First-principles data

## rhombohedral RbICl2 (space group R-3m, rhombohedral)
r2SCAN+rVV10 results
theoretical density: 3.67 g cm⁻³
energy above the convex hull of competing phases: 13 meV per atom
E_coh per atom: 2.54 eV atom⁻¹

## monoclinic InGa3Se4 (space group Pm, monoclinic)
r2SCAN+rVV10 results
mh* along the heaviest direction: 1.61 m_0
energy separation between the highest and second-highest valence bands at the VBM k-point: 1.24 eV
minimum CB to CB+1 separation ΔE_min around the CBM: 0.22 eV
minimum splitting between the top two valence bands near the VBM: 1.09 eV
heavier-carrier mean m*: 0.36 m_0

## Nb2O5 (space group P1)
r2SCAN meta-GGA results
volume per atom: 14.7 Å³ per atom
measured: Nb2O5 (C2/c): volume = 11.91 Å³/atom (diffraction)

## orthorhombic BaPoO3 (space group Imma, orthorhombic)
HSE06 hybrid DFT results
net magnetic moment μ: 0.00 μB per atom

## hexagonal BaMg3Cd2 (space group P6/mmm, hexagonal)
r2SCAN, for the best-conducting or the mean polarisation results
first plasmon energy Ep (best-conducting or mean polarisation): 8.72 eV

## tetragonal ZnCN2 (space group P42/mmc, tetragonal)
HSE06 hybrid DFT results
net magnetic moment μ: 0.00 μB per atom

## monoclinic Hf5Tc2Ni3Sb5 (space group C2, monoclinic), species: O2
r2SCAN meta-GGA results
energy release (−ΔE) on reactive uptake of O2: 10.51 eV per molecule
O2 uptake by weight in the first reaction step: 1.3 %

## Li3Ag2H2 (space group R-3m)
r2SCAN meta-GGA results
minimum principal-axis plasma energy ħω_p,min: 1.67 eV
α_sol (flat surface): 34 %
principal plasma energy ratio ħω_p,mid/ħω_p,max: 1

## orthorhombic RbTiO2(OH) (space group Ama2, orthorhombic)
r2SCAN meta-GGA results
computed direct gap Eg^dir: 4.03 eV

## monoclinic CsS2O3 (space group C2, monoclinic)
r2SCAN+rVV10 results
theoretical density: 3.11 g cm⁻³
energy above the convex hull of competing phases: 53 meV per atom
E_coh per atom: 4.07 eV atom⁻¹

## rhombohedral KSn2SbTe4 (space group R-3m, rhombohedral)
r2SCAN meta-GGA results
high-frequency dielectric constant: 22.57

## orthorhombic Cs2Cd2BiSb (space group Pmm2, orthorhombic)
r2SCAN+rVV10 results
volume per atom: 40.9 Å³ per atom

## tetragonal Ba2HfTiN4 (space group P4mm, tetragonal)
a calculation of effective masses (r2SCAN on HSE06's structure, without spin-orbit coupling) results
remark: or more
maximum directional electron effective mass: 50 m_0

## hexagonal ScCuCd (space group P-62m, hexagonal), (30-31) face
DFT (PBEsol) results
surface energy: 1.39 J m⁻²

## rhombohedral NaGeH(OH) (space group R-3m, rhombohedral)
HSE06 hybrid DFT results
computed Eg: 2.04 eV

## monoclinic CsGe2Br5 (space group Cm, monoclinic)
HSE06+D3 results
net magnetic moment μ: 0.00 μB per atom